ordered Sn0.5Si0.5O2 (F-43m) by PBEsol (remark: without LO-TO splitting) => top zone-centre optical mode 1080 1/cm
Cu2InScO4 (copper indium scandium oxide) (P-3m1) by PBE (remark: without LO-TO splitting) => top zone-centre optical mode 699 1/cm
ZrO2 (zirconium oxide) (P42/nmc), -3% biaxial strain parallel to (110) by PBE (remark: without LO-TO splitting) => top zone-centre optical mode 663 1/cm; vs expt.: unstrained ZrO2 (tetragonal, P42/nmc): highest zone-centre phonon = 648 cm⁻¹ (powder, Raman spectroscopy)
intermetallic Ni3Al4 (C2/m) by SevenNet-l3i5 (machine-learned potential) (remark: without LO-TO splitting) => top zone-centre optical mode 404 1/cm
ordered In0.25Ga0.5Al0.25As (P-4m2), uniaxially strained by -3.6% along [100] by GFN1-xTB (tight binding) (remark: without LO-TO splitting) => top zone-centre optical mode 343 1/cm
GaP, sheet by PBE (remark: without LO-TO splitting) => top zone-centre optical mode 426 1/cm
CoRh3 (Cmmm) by SevenNet-0 (machine-learned potential) (remark: doubtful: it relaxed to a cell whose proportions differ from the given one's by over 8%; without LO-TO splitting) => top zone-centre optical mode 250 1/cm
Al2O3 (R3m), +0.75% biaxial strain in the (0001) plane by r²SCAN (remark: without LO-TO splitting) => top zone-centre optical mode 833 1/cm; vs expt.: unstrained Al2O3 (corundum, R-3c): highest zone-centre phonon = 751 cm⁻¹ (ceramic, Raman backscattering)